DFT results

Crystal & Symmetry & System & Method & Remark & Result & measured \\
\hline
FeCu₂Al₄ & R3̄m & (0001) facet, 19.7 Å thin film & MS-B86bl & - & DOS near E_F (about ±0.2 eV) 0.327 states/eV per atom; DOS spin polarization near E_F 37.57 %; maximum local spin moment 1.137 μB & - \\
HfRhPtZn & I4̄m2 & gold incorporated on the platinum sublattice, on 1 of 8 sublattice sites & r²SCAN & - & substitution energy E_sub 1.32 eV & - \\
Ga₇P₃As₃Sb & Cm & neutral phosphorus-on-arsenic antisite defect (site 2 of 3), periodic cell with 42 atoms & N12-SX & - & theoretical largest energy gap near the Fermi level 0.681 eV; theoretical gap between the highest occupied and lowest unoccupied levels 0.681 eV & - \\
Sr₂MgRh₄As₃ & C222 & gold incorporated on the rhodium sublattice (site 2 of 3), on 1 of 12 sublattice sites & MACE-MPA-0 (machine-learned potential) & - & substitution energy E_sub 1.03 eV & - \\
Cd₃SnSe₄ & P4/mmm & - & LDA & - & DOS near E_F (about ±0.4 eV) 0.168 states/eV per atom & - \\
Ti₂MnCo₆As₆ & R3̄ & - & SevenNet-l3i5 (machine-learned potential) & - & E_form -0.37 eV per atom & - \\
Ca₄Pt₃Ag & R3̄m & - & r²SCAN & - & DOS near E_F (about ±0.2 eV) 0.243 states/eV per atom & - \\
Mg7ZnO8 & Cm & S substituting for O (site 3 of 8), 1 in 32 & HSE12 & - & theoretical largest energy gap near the Fermi level 4.608 eV; theoretical gap between the highest occupied and lowest unoccupied levels 4.608 eV & - \\
anorpiment (As2S3) & P-1 & - & rVV10 & - & theoretical largest energy gap near the Fermi level 1.575 eV; theoretical gap between the highest occupied and lowest unoccupied levels 1.575 eV & As2S3 (amorphous): optical gap 2.32 eV (Tauc plot) \\
Y₂VO₅ & C2/c & niobium incorporated on the vanadium sublattice, on 1 of 4 sublattice sites & PBEsol & - & substitution energy E_sub 0.25 eV & - \\
Sr₂NiCuP₂ & P6̄m2 & neutral native phosphorus interstitial, 24-atom cell, chemical potentials of the pure elements & PET-OMat-S (machine-learned potential) & - & defect formation energy 0.82 eV & - \\
Pb2SSe & I41/amd & (110) surface, 8.5 Å film & EV93 & - & E_vac − E_CBM 2.75 eV & - \\
FePt & C2/m & - & r2SCAN-L & - & DOS near E_F (about ±0.2 eV) 0.671 states/eV per atom; average Fermi velocity 3.897 10⁵ m/s; DOS spin polarization near E_F -54.95 %; maximum local spin moment 2.951 μB & FePt (P4/mmm): ordered moment 2.8 μB (for Fe) \\
Sc₂BiSe & R3̄m & (101̄0) facet, 6.9 Å thin film & r²SCAN & - & surface energy 0.72 J m⁻² & - \\
Ga₂Te₃Se₂ & C2/m & - & PET-OMAD-S+D3(BJ) (machine-learned potential) & doubtful: the cell and its end members may not have kept one structure & ΔE_mix vs. C2/m Ga₂Se₅ and C2/m Ga₂Te₅ -0.941 meV per atom & - \\
Mg₂Au₄CuSn & R3̄m & (101̄0) facet, 6.6 Å thin film & PET-OMat-S (machine-learned potential) & - & surface energy 0.78 J m⁻² & - \\